DFT results

Within DFT-PBE, zinc-blende ScN [F-43m] is found to have an a-axis length of 4.895 angstrom.

A Sn substitutional on Sb (Sn_Sb) in AgCdSb [No. 216] (on 1 of 8 sublattice sites) was studied in DFT-PBE, where its a-axis length equals 6.681 angstrom, its mean distance between the dopant and its 4 nearest neighbours equals 2.892 angstrom and its relative variation of the volume per atom equals -0.102 %.

S substituting for N (site 4 of 5) in Al3Ga3PN5 [P1] (20% S) was studied in DFT-PBEsol, where its a-axis length equals 5.822 angstrom, its cell parameter along the b axis equals 5.764 angstrom, its unit-cell parameter c equals 5.855 angstrom, its mean distance between the dopant and its 4 nearest neighbours equals 2.356 angstrom and its relative variation of the volume per atom equals 10.63 %.

Within rev-vdW-DF2, GeBiSbSe4 [No. 160] is found to have an a-axis length of 4.065 angstrom, a unit-cell parameter c of 39.00 angstrom, a volumetric mass density of 6.420 g/cm^3, an average distance from each atom to its closest neighbor of 2.824 angstrom and a mean interlayer d-spacing of 13.00 angstrom.

A Cd substitutional on Ga (Cd_Ga) in In2GaP2As [No. 44] (on 1 of 5 sublattice sites) was studied in DFT-PBEsol, where its a-axis length equals 4.115 angstrom, its cell parameter along the b axis equals 4.136 angstrom, its unit-cell parameter c equals 17.43 angstrom, its mean distance between the dopant and its 4 nearest neighbours equals 2.582 angstrom and its relative variation of the volume per atom equals 1.248 %.

Within DFT-PBE, zinc-blende cadmium(II) telluride is found to have an a-axis length of 6.595 angstrom, a volumetric mass density of 5.558 g/cm^3, an average distance from each atom to its closest neighbor of 2.856 angstrom and a mean nearest-neighbour (NN) distance of tellurium for a coordination number of 4 of 2.856 angstrom. In the lab, it shows a = 6.481 Å and a density of 5.85 g/cm³ (300 K).

A vanadium substitutional on Zr in ordered BaHf0.5Zr0.5O3 [No. 225] (25% V substitution) was studied in DFT-PBE, where its a-axis length equals 8.371 angstrom, its mean distance between the dopant and its 6 nearest neighbours equals 2.025 angstrom and its relative variation of the volume per atom equals -1.787 %.

ordered Cd0.6Zn0.4S0.6Se0.4 [No. 1] was studied in DFT-PBEsol, where its a-axis length equals 4.046 angstrom, its cell parameter along the b axis equals 6.977 angstrom, its unit-cell parameter c equals 9.170 angstrom, its volumetric mass density equals 5.073 g/cm^3, its average distance from each atom to its closest neighbor equals 2.429 angstrom and its mean nearest-neighbour (NN) distance of selenium for a coordination number of 4 equals 2.574 angstrom.

Si substituting for Al in B2 NiAl [Pm-3m] (1 in 16) was studied in DFT-PBE, where its a-axis length equals 2.887 angstrom, its mean distance between the dopant and its 8 nearest neighbours equals 2.438 angstrom and its relative variation of the volume per atom equals -0.590 %.

A N substitutional on C (N_C) in Ge5C3 [No. 215] (16.7% N substitution) was studied in DFT-PBEsol, where its a-axis length equals 4.869 angstrom, its mean distance between the dopant and its 4 nearest neighbours equals 2.085 angstrom and its relative variation of the volume per atom equals 0.009 %.

Within DFT-PBE, a vanadium substitutional on Cr in LaCrSb3 (lanthanum chromium triantimonide) [No. 57] (25% V substitution) is found to have an a-axis length of 13.33 angstrom, a cell parameter along the b axis of 6.290 angstrom, a unit-cell parameter c of 6.201 angstrom, a mean distance between the dopant and its 8 nearest neighbours of 2.826 angstrom and a relative variation of the volume per atom of 0.208 %.

Within r²SCAN+D3(BJ), ordered HfS1.5Se0.5 [No. 156] is found to have an a-axis length of 3.660 angstrom and a unit-cell parameter c of 11.92 angstrom.

Within DFT-PBE, InGaSbP [R3m] is found to have an a-axis length of 4.310 angstrom, a unit-cell parameter c of 21.01 angstrom, a volumetric mass density of 4.971 g/cm^3, an average distance from each atom to its closest neighbor of 2.512 angstrom, a mean nearest-neighbour (NN) distance of phosphorus for a coordination number of 4 of 2.561 angstrom and a mean nearest-neighbour (NN) distance of antimony for a coordination number of 4 of 2.709 angstrom.

ordered GaAs0.5Sb0.5 [No. 156] was studied in DFT-PBE, where its a-axis length equals 4.227 angstrom and its unit-cell parameter c equals 6.966 angstrom.

Zr2GeSiO8 [Cmm2] was studied in DFT-PBE, where its a-axis length equals 6.506 angstrom, its cell parameter along the b axis equals 6.554 angstrom and its unit-cell parameter c equals 6.128 angstrom.

Within PBE+D3(BJ), MoSSe [P-3m1] (under -3% of biaxial strain in the (0001) plane (on the ordered crystal's own axes)) is found to have an a-axis length of 3.115 angstrom and a unit-cell parameter c of 12.57 angstrom.

GaNbS2Se2 [No. 6] was studied in PBE+D3(BJ), where its a-axis length equals 5.758 angstrom, its cell parameter along the b axis equals 3.481 angstrom, its unit-cell parameter c equals 6.444 angstrom, its volumetric mass density equals 4.958 g/cm^3, its average distance from each atom to its closest neighbor equals 2.426 angstrom and its lattice angle β of the conventional cell equals 94.15 degrees.

antiperovskite Na3OCl was studied in DFT-r2SCAN, where its a-axis length equals 4.458 angstrom. As measured, Na3OCl (Pm-3m) has a = 4.496 Å (diffraction).

TiGeN2O [No. 9] was studied in DFT-PBEsol, where its a-axis length equals 9.798 angstrom, its cell parameter along the b axis equals 6.001 angstrom, its unit-cell parameter c equals 5.241 angstrom, its volumetric mass density equals 3.546 g/cm^3, its average distance from each atom to its closest neighbor equals 1.802 angstrom and its lattice angle β of the conventional cell equals 90.03 degrees.

Within DFT-PBEsol, a Zr substitutional on Sc (Zr_Sc) in NaCl-type scandium monophosphide (25% Zr substitution) is found to have an a-axis length of 5.244 angstrom, a mean distance between the dopant and its 6 nearest neighbours of 2.622 angstrom and a relative variation of the volume per atom of -0.559 %.

Ta substituting for W (site 1 of 2) in W3MoSi8 [P2/m] (1 in 6) was studied in DFT-PBEsol, where its a-axis length equals 4.538 angstrom, its cell parameter along the b axis equals 4.536 angstrom, its unit-cell parameter c equals 7.856 angstrom, its mean distance between the dopant and its 10 nearest neighbours equals 2.627 angstrom and its relative variation of the volume per atom equals 0.884 %.

Within DFT-PBEsol, KBrF6 (potassium hexafluorobromate(V)) [No. 148] is found to have an a-axis length of 7.567 angstrom, a unit-cell parameter c of 7.327 angstrom, a volumetric mass density of 3.195 g/cm^3, an average distance from each atom to its closest neighbor of 2.012 angstrom and a smallest interatomic separation of 1.885 angstrom. Experimentally, it has a = 7.445, c = 7.287 Å (K[AsF6] type, single crystal, 100 K, single-crystal XRD).

A Ge substitutional on Al (Ge_Al) in RuAl2 [No. 123] (on 1 of 16 sublattice sites) was studied in DFT-PBEsol, where its a-axis length equals 4.182 angstrom, its unit-cell parameter c equals 2.837 angstrom, its mean distance between the dopant and its 10 nearest neighbours equals 2.761 angstrom and its relative variation of the volume per atom equals -0.020 %.

Within PBE+D3(BJ), ordered Hf0.5Ti0.5Cl4 [No. 3] is found to have an a-axis length of 6.062 angstrom, a cell parameter along the b axis of 7.343 angstrom and a unit-cell parameter c of 6.232 angstrom.

Si3C2Ge [P3m1] was studied in DFT-PBEsol, where its a-axis length equals 3.277 angstrom and its unit-cell parameter c equals 8.898 angstrom.

Within DFT-r2SCAN, CrFeO3 [No. 148] is found to have an a-axis length of 5.007 angstrom and a unit-cell parameter c of 13.59 angstrom.

An O substitutional on N (O_N) (next to 3 Si) in ordered Sn1.5Si1.5N4 [No. 174] (on 1 of 16 sublattice sites) was studied in DFT-r2SCAN, where its a-axis length equals 8.268 angstrom, its unit-cell parameter c equals 3.143 angstrom, its mean distance between the dopant and its 3 nearest neighbours equals 1.810 angstrom and its relative variation of the volume per atom equals 1.178 %.

ordered Ga0.5Al0.5Sb [No. 160] was studied in DFT-PBE, where its a-axis length equals 4.398 angstrom and its unit-cell parameter c equals 21.54 angstrom.

InAlNSb [No. 156] was studied in DFT-PBEsol, where its a-axis length equals 3.874 angstrom, its unit-cell parameter c equals 6.554 angstrom, its volumetric mass density equals 5.410 g/cm^3, its average distance from each atom to its closest neighbor equals 2.155 angstrom and its smallest interatomic separation equals 1.863 angstrom.

Within DFT-PBE, a (11-20) surface slab of CsMgCl3 (caesium magnesium chloride) (around 7 Å in thickness, indices relative to the ordered structure's axes) is found to have an a-axis length of 6.261 angstrom, a cell parameter along the b axis of 12.88 angstrom, an average distance from each atom to its closest neighbor of 2.693 angstrom and a separation of the outermost nuclei along the surface normal of 6.739 angstrom.

HfSiO [No. 129] was studied in DFT-PBEsol, where its a-axis length equals 3.265 angstrom, its unit-cell parameter c equals 7.170 angstrom, its volumetric mass density equals 9.672 g/cm^3, its average distance from each atom to its closest neighbor equals 2.210 angstrom and its smallest interatomic separation equals 2.161 angstrom.

InAlP2 [P-4m2] was studied in DFT-PBE, where its a-axis length equals 4.044 angstrom and its unit-cell parameter c equals 5.734 angstrom.